First-principles data

[MS1] Na2MnSnSe4 [I-4]: computed widest gap near the Fermi level = 1.415 eV, computed gap between filled and empty levels = 1.415 eV
[r2SCAN+SOC] BaCaS2 [P63/mmc], Pb substituting for Ca, 1 in 8: computed widest gap near the Fermi level = 2.355 eV, computed gap between filled and empty levels = 2.355 eV
[MS1] triclinic Sn2GeSi2 [P1, no. 1], Sb_Sn (site 2 of 4), 1 in 12: computed widest gap near the Fermi level = 0.496 eV, computed gap between filled and empty levels = 0.000 eV
[HSE06] triclinic Al5SiAs2Sb4 [P1, no. 1], close pair: computed widest gap near the Fermi level = 0.418 eV, computed gap between filled and empty levels = 0.000 eV
[HSE06] NiWO4 [P2/c] (remark: not the ground state): computed widest gap near the Fermi level = 3.642 eV, computed gap between filled and empty levels = 3.642 eV, largest spin moment on one atom = 1.757 μB [experiment: optical gap 3.0 eV (from a Tauc plot that assumes an indirect gap, at room temperature, by optical absorption, on a platelet of compacted powder), ordered moment 2.25 μB (for Ni, by neutron diffraction, on a single crystal)]
[r2SCAN] rhombohedral WNa3O3F3 [R3, no. 146], neutral W_Na (site 3 of 3), 30-atom cell: computed widest gap near the Fermi level = 2.203 eV, computed gap between filled and empty levels = 0.000 eV
[HSE06] triclinic Ga5In2P6As [P1, no. 1], Al_In (next to 2 As and 2 P), 1 in 4: computed widest gap near the Fermi level = 2.147 eV, computed gap between filled and empty levels = 2.147 eV
[GW (G0W0 from r2SCAN)] monoclinic BiAlSr2O6 [P2_1/c, no. 14] (remark: doubtful): computed widest gap near the Fermi level = 2.937 eV
[DD-RSH-CAM] scheelite lutetium phosphate, neutral V_O, 24-atom cell: computed widest gap near the Fermi level = 6.980 eV, computed gap between filled and empty levels = 6.980 eV [experiment: undoped LuPO4 (I41/amd): band gap 8.27 eV (approximate value)]
[r2SCANh] BaNiO3 [P63mc] (remark: doubtful): computed widest gap near the Fermi level = 2.831 eV, computed gap between filled and empty levels = 2.831 eV
[PBEsol] orthorhombic SnSi7C8 [Fmm2, no. 42], P_Si (site 1 of 3), 1 in 14: computed widest gap near the Fermi level = 1.266 eV, computed gap between filled and empty levels = 0.000 eV
[HSE06] trigonal Zn2BeMgTe4 [P3m1, no. 156], neutral V_Zn (site 2 of 2), 32-atom cell: computed widest gap near the Fermi level = 2.417 eV, computed gap between filled and empty levels = 0.000 eV